Simulation summary

HSE06 predicts that the (1 0 0) surface of La5IrGa2 (space group Pbam, #55) (thickness t = 19.8 Å) has a calculated band gap of 0.0 eV.
HSE06 predicts that K3H2F (space group P-3m1, #164) has a calculated band gap of 4.6 eV.
Measurements on bulk AgCuS (room-temperature orthorhombic (beta), Cmc21) find a band gap of 0.9 eV (optical diffuse reflectance). sX-LDA gives the (100) surface of AgCuS (space group Pnma) (7.9 Å film) a calculated band gap of 0.7 eV.
HSE06 predicts that Rb2K2CdP2 (space group R-3m, #166) has a calculated band gap of 1.3 eV.
r2SCAN predicts that CsLiTlBi (space group R3m) has a calculated band gap of 0.6 eV.
r2SCAN gives the (1 1 0) surface of IrRh3 (space group Pmmm, #47) (thickness t = 10.9 Å) a calculated band gap of 0.0 eV.
r2SCAN predicts that a nanosheet of SnGeTe2 (space group R3m, #160) (1 ML) has a calculated band gap of 0.6 eV.
PBEsol gives the (0 1 0) surface of MnAl2 (space group Fddd, #70) (thickness t = 5.9 Å) a calculated band gap of 0.0 eV.
HISS predicts that Zr5TiC6 (space group C2/m) has a calculated band gap of 0.0 eV.
HSE06 gives MoRuNi (space group P21/m) a calculated band gap of 0.0 eV.
r2SCAN gives the (1 1 0) surface of HfZrCoNi (space group Amm2, #38) (thickness t = 5.0 Å) a calculated band gap of 0.0 eV.
r2SCAN gives MgTa2S4 (space group Pnnm, #58) a calculated band gap of 0.6 eV.
r2SCAN predicts that the (1 1 0) surface of CrCo4 (space group I4/m, #87) (thickness t = 3.9 Å) has a calculated band gap of 0.0 eV.
HSE03 predicts that a (101) thin film of MgTi2Ir2 (about 11 Å thick, orientation given in the ordered crystal's axes, with rhodium in place of the outermost iridium) has a calculated band gap of 0.0 eV.
DD-RSH-CAM predicts that Li2AgAsSe2S2 (space group Fmm2) has a calculated band gap of 2.2 eV.
PBEsol predicts that a (100) thin film of YRh2Ga2 (about 8 Å thick, orientation given in the ordered crystal's axes, with zinc in place of the outermost gallium) has a calculated band gap of 0.0 eV.